Simulation summary

When Sc2SiTe in P6_3/mmc is calculated with DFT-r2SCAN, the volume is 23.2 Å³/atom.

When MgFeGe2O6 in C2/c is calculated with r²SCAN+U, the volume is 11.2 Å³/atom.

We ran DFT-r2SCAN on ErCuSi in P6_3/mmc and found that its volume is 17.9 Å³/atom. In experiments on ErCuSi (P63/mmc), the volume is 17.96 Å³/atom (diffraction).

When α-NaFeO2-type SrHfN2 in R-3m is calculated with r²SCANh, the volume is 14.2 Å³/atom.

When AgIn2SbTe2 in I-4m2 is calculated with DFT-r2SCAN, the volume is 34.5 Å³/atom.

When ordered V3Sn0.75Si0.25 in Pmmm is calculated with DFT-r2SCAN, the volume is 14.7 Å³/atom.

When Rb3NbTe2Se2 in Pnma is calculated with r²SCAN+rVV10, the volume is 38.2 Å³/atom.

When AgCdInS3 in C222_1 is calculated with r²SCAN+rVV10, the volume is 24.5 Å³/atom.

When ScTe5 in Cmcm is calculated with r²SCAN+rVV10, the volume is 33.7 Å³/atom.

When rock-salt MnO in Fm-3m is calculated with DFT-r2SCAN, the volume is 10.8 Å³/atom. Measurements on MnO (Fm-3m) find a volume of 11.02 Å³/atom (diffraction).

When Y3Ni6Cu2 in Im-3m is calculated with DFT-r2SCAN, the volume is 15.3 Å³/atom.

We ran r²SCAN+rVV10 on CuMg24Zn7Te32 in P-42m and found that its volume is 31.9 Å³/atom.